Computed values

- La₈Bi₂As₃PTe₂ in C2/m, no. 12: PET-OMAD-S (machine-learned potential) shear modulus (Hill average) 20.66 GPa, Young's modulus (Hill average) 55.69 GPa, highest zone-centre vibration of the computed cell 209.0 cm⁻¹, energy of mixing from La4BiAs2Te and La4BiP2Te in the P2/m structure 0.693 meV/atom, Poisson's ratio (Hill average) 0.348, longitudinal speed of sound in a polycrystal 3.614 km/s
- SrRhZn in Pnma, (110) surface, 7.7 Å film: optB88-vdW (remark: doubtful: it includes the strain energy of another functional's geometry) surface energy 1.07 J/m²
- NiCuAl2 in Fm-3m: HSE06 (remark: doubtful: it includes the strain energy of another functional's geometry) formation energy -0.49 eV per atom
- CaF2 in Pnma, Na substituting for Ca, 1 in 8: optB88-vdW (remark: doubtful: it includes the strain energy of another functional's geometry) substitution energy 6.97 eV
- orthorhombic LaTiO₃: r2SCAN lattice constant a 5.602 Å, lattice constant b 7.893 Å, lattice constant c 5.556 Å; vs measured: a = 5.634, b = 5.616, c = 7.915 Å (orthorhombic perovskite, GdFeO3-type, 293 K, Pbnm setting, high-resolution neutron powder diffraction, on the paper's own axes)
- W2P3 in C2/m, (001) surface, 7.6 Å film: r2SCAN+D3(BJ)-ATM+SOC surface energy 2.11 J/m²
- Ir3PtGe4 in Pm, neutral Ir vacancy (site 1 of 3), 32-atom cell, from the pure elements: r2SCAN formation energy 0.83 eV
- TaRhNi2 in Amm2, neutral Ni vacancy (site 1 of 3), 32-atom cell, from the pure elements: MACE-MPA-0 (machine-learned potential) formation energy 1.75 eV
- (101) Rb₂TeBr₄I₂ surface in I4/m, no. 87, slab thickness = 6.4 Å: PBEsol ionization energy 6.08 eV
- Rh₂Pt₇ in P-31m, no. 162: r2SCAN formation energy 0.00 eV per atom
- YAsTe in P4/nmm, neutral Y vacancy, 48-atom cell, from the pure elements: PBEsol (remark: doubtful: the cells may differ in a second way, such as a distortion that only some of them made, so their differences needn't come from the stated change) formation energy 5.54 eV
- (11-20) SrAuP surface in P-6m2, no. 187, slab thickness = 8.6 Å: HSE06 calculated smallest direct gap 0.863 eV
- SrCaGe in F-43m, no. 216: r2SCAN formation energy -0.67 eV per atom
- Au2Cu3InSn6 in P-3m1: HSE12 calculated band gap 0.00 eV
- Zr7TiCo2Ag6 in I4mm: EAM (force field) shear modulus (Hill average) 33.47 GPa, Young's modulus (Hill average) 91.76 GPa, highest zone-centre vibration of the computed cell 253.9 cm⁻¹, energy of mixing from Ti4CoAg3 and Zr4CoAg3 in the P4/mmm structure -3.344 meV/atom, Poisson's ratio (Hill average) 0.371, longitudinal speed of sound in a polycrystal 4.530 km/s
- YAgS₂ in Pnma, no. 62, neutral interstitial Y (Yᵢ), periodic cell with 32 atoms: HSE06 calculated widest gap near the Fermi level 1.191 eV, calculated gap between filled and empty levels 0.000 eV
- Ga₂Ti₂O₇ in P2₁/c, no. 14, Al-on-Ga substitution (AlGa), substitution level 1/8: HSE06 calculated widest gap near the Fermi level 5.218 eV, calculated gap between filled and empty levels 5.218 eV
- La3NiAlS7 in P63, Li substituting for Ni, 1 in 4: PBEsol+DMFT (remark: not the ground state) largest lasting moment of a d shell in the paramagnet 1.624 μB, largest instantaneous moment of a d shell 1.762 μB
- NpSi in Cmcm, (001) surface, 17.0 Å film: HSE06 density of states within about 0.2 eV of the Fermi level 0.761 states/eV per atom
- CuCN₂ in Cmcm, no. 63, 2D sheet, 2 monolayers: r2SCAN+D3(BJ) work function 5.43 eV
- (110) chalcopyrite CdSiSb₂ surface, slab thickness = 6.7 Å: HSE06 calculated band gap 0.52 eV
- Sc₄Au₂CuGa in R-3m, no. 166: PBEsol formation energy -0.64 eV per atom
- CsCuS4 in P212121, Ag substituting for Cu, 25% Ag: GLLB-SC calculated widest gap near the Fermi level 3.177 eV, calculated gap between filled and empty levels 3.177 eV
- CuTa2O6 in P-1, (100) surface, 7.3 Å film: r2SCAN+rVV10 (remark: not the ground state) ionization energy 6.36 eV